{"compound": "orthorhombic Hf3AlN", "space_group": "Cmcm", "method": "LDA", "remark": "doubtful: it includes the strain energy of another functional's geometry", "heat of formation [eV atom⁻¹]": -1.13}
{"compound": "tetragonal Y4ScP5", "space_group": "I4/m", "method": "WC", "remark": "doubtful: it includes the strain energy of another functional's geometry", "heat of formation [eV atom⁻¹]": -1.65}
{"compound": "tetragonal ScCr4C4", "space_group": "I4/m", "method": "r2SCAN", "DOS within ~0.2 eV of EF [states/eV per atom]": 0.744}
{"compound": "tetragonal Mn8Co10NiPd", "space_group": "I4/mmm", "method": "PBEsol", "a [Å]": 3.952, "lattice parameter c [Å]": 28.56, "ρ [g/cc]": 8.887, "average distance from each atom to its closest neighbor [Å]": 2.415, "shortest Ni–X distance (X in the first shell) [Å]": 2.539, "maximum distance from Ni to its first-shell neighbors [Å]": 2.902}
{"compound": "inverse perovskite Ba3GeO", "space_group": "Pnma", "system": "applied [001]–[100] shear of +2.4%", "measured": "unstrained Ba3GeO (orthorhombic inverse perovskite, Pnma): band gap 0.58 eV (ceramic, 300 K, diffuse reflectance)", "method": "evGW0@PBEsol", "calculated band-gap energy [eV]": 0.42}
{"compound": "trigonal HfTaWN3", "space_group": "P3m1", "method": "PET-OMAD-S (machine-learned potential)", "heat of formation [eV atom⁻¹]": -0.98}
{"compound": "trigonal AuNiF6", "space_group": "P3", "method": "r²SCAN+rVV10", "net spin moment [μB per atom]": 0.16}
{"compound": "tetragonal Be2CuAlTe4", "space_group": "I-42m", "method": "MS2", "electron band mass [mₑ]": 0.39}